Compound	Space group	Case	Method	Remark	IP [eV]	experimental value
wurtzite ZnO	P63mc	(10-10) surface, 8.5 Å film	PBE+D3(BJ)	-	5.81	ionisation energy = 7.82 eV ((10-10) face)
tetragonal YScInN<sub>3</sub> (110)	I4mm	9.4-Å-thick slab	DFT-PBEsol	-	3.74	-
2H-CdI<sub>2</sub>	P-3m1	isolated sheet, 4-layer stack	DFT-PBE	-	6.23	-
ordered Al<sub>0.5</sub>In<sub>0.25</sub>Ga<sub>0.25</sub>Se	-	isolated sheet	r2SCAN+D3(BJ)	doubtful	6.23	-
monoclinic InTaS<sub>2</sub>Se<sub>2</sub>	Pm	isolated sheet, number of layers: 1	vdW-DF-cx	doubtful	5.79	-
cubic InAs (001)	Pa-3	11.1-Å-thick slab	DFT-HSE06	-	5.11	InAs (F-43m): ionisation energy = 5.3 eV (photoemission threshold)
monoclinic ordered InTe<sub>0.25</sub>Se<sub>0.5</sub>S<sub>0.25</sub>	Pm	isolated sheet, 2-layer stack	LAK	doubtful	6.01	-
GaAlAsSb	P3m1	(11-20) surface, 10.6 Å film	PBE+D3(BJ)	-	4.74	-
tetragonal SiS<sub>2</sub>	P4<sub>2</sub>/nmc	isolated sheet, 3-layer stack	r2SCAN+D3(BJ)	-	5.85	-
trigonal K<sub>2</sub>PtC<sub>2</sub> (11-20)	P-3m1	7.6-Å-thick slab	DFT-PBEsol	-	2.76	-
orthorhombic ordered Ge<sub>0.25</sub>Si<sub>0.75</sub> (110)	Pmma	hydrogen-terminated film, 4.1 Å thick	HSE06@PBE	-	6.16	-
hexagonal GaS	P-6m2	isolated sheet, 4-layer stack	DFT (LDA)	-	5.74	GaS (P63/mmc): ionisation energy = 6.5 eV (ultraviolet photoemission in ultrahigh vacuum)